[DFT (PBEsol)] TaV2 in I4/mmm, #139, on the lattice of ZrV2: in-plane ρ_0 × λ (⊥ c) = 4.845 10⁻¹⁶ Ω m², ρλ along the c-axis = 9.683 10⁻¹⁶ Ω m²
[DFT (PBEsol)] MnCu2Ga in Fm-3m, #225: mean atomic volume = 12.5 Å3/atom
[rVV10] InAl3P3N in P3m1, #156: mean atomic volume = 19.5 Å3/atom
[DFT (PBEsol)] Ba2ZnWO6 in Fm-3m, #225 (remark: without LO-TO splitting): highest Γ-point phonon frequency = 808 1/cm [lab value: highest zone-centre phonon = 822 cm⁻¹ (powder, Raman)]
[r2SCAN meta-GGA] Na2ThAs2 in P-3m1, #164, -1.2% biaxial strain in the (11-20) plane (remark: without LO-TO splitting): highest Γ-point phonon frequency = 204 1/cm
[r2SCAN meta-GGA] ordered Mg0.25Cd0.75Se0.5Te0.5 in Cmm2, #35: directional harmonic mean hole mass ⟨1/m_h*⟩⁻¹ = 0.302 mₑ, G_VRH = 14.74 GPa, E_VRH = 39.87 GPa, Poisson's ratio ν_H in the Hill approximation = 0.352, longitudinal acoustic velocity (polycrystalline average) = 3.553 km/s
[r2SCAN meta-GGA] ZrTa2Ge2Si4 in C222, #21: electronic density of states near the Fermi level (within about 0.2 eV) = 0.199 states/eV per atom
[DFT-LDA] HfSn2GeO8 in Immm, #71: effective mass of electrons = 0.25 mₑ
[DFT (PBEsol)] La3Au3BiSbPH3 in R3, #146: mean atomic volume = 19.5 Å3/atom
[r2SCAN meta-GGA] wolframite-type GaTaO4 in P2/c, +1% uniaxial strain along [100]: longest Ga–neighbour distance in the first coordination sphere = 2.046 Å, mean transverse normal strain = -0.356 %
[DFT (PBEsol)] LaMoN3 in Pmc21, #26 (remark: doubtful: it relaxed to a cell whose proportions differ from the given one's by over 8%): formation energy per atom = -1.01 eV/atom
[r²SCAN+rVV10] Ni2In3 in P-3m1, #164, +2% biaxial strain in the (11-20) plane, other dimensions held: electronic density of states near the Fermi level (within about 0.2 eV) = 0.317 states/eV per atom, strain energy = 10.88 meV per atom, mean in-plane stress (negative in compression) = 4.785 GPa
[rev-vdW-DF2] PtPd2In in P4/mmm, #123: mean atomic volume = 16.3 Å3/atom
[optB88-vdW] Ba2FeTaO6 in Fm-3m, #225, on the lattice of Ba2AlTaO6: net magnetization = 0.48 μB per atom
[r2SCAN meta-GGA] CsYIn2I2Br4 in P1, #1: Debye temperature from elastic constants = 90.14 K
[HSE06 hybrid DFT] Na2In4ICl5 in C2/m: calculated bandgap = 2.25 eV
[HSE06 hybrid DFT] AgNbO3 in P4mm, #99: calculated bandgap = 2.83 eV [lab value: AgNbO3 (phase not stated): band gap = 2.86 eV]
[DFT (PBEsol)] Hf2AlC in C2/m, #12: electronic density of states near the Fermi level (within about 0.4 eV) = 0.329 states/eV per atom, highest zone-center phonon frequency of the computed cell = 637.6 1/cm
[r2SCAN meta-GGA] CdZrSeO6 in P312, #149, on the lattice of CdTiSeO6: min. optical phonon freq. at Γ (imag. as negative) = -100.8 1/cm
[N12-SX] Ba2CdWO6 in I4/m, #87 (remark: doubtful): effective mass of electrons = 1.89 mₑ
[DFT (PBEsol)] In2AlNSb2 in P3m1, #156: min. optical phonon freq. at Γ (imag. as negative) = 27.59 1/cm
[DD-PBE0] ilmenite-type MgTiO3, -2.4% uniaxial strain along [1-100]: calculated E_g^dir = 5.837 eV [lab value: unstrained MgTiO3 (geikielite, R-3): band gap = 3.7 eV]
[MACE-MPA-0+D3(BJ) (machine-learned potential)] Zn2Sn2GeO8 in C2, #5: mean atomic volume = 12.0 Å3/atom
[DFT-LDA] ReSi in P213: formation energy per atom = -0.34 eV/atom [lab value: formation enthalpy = -52.7 kJ/mol (cubic, 298 K, uncertainty 20.9 kJ/mol)]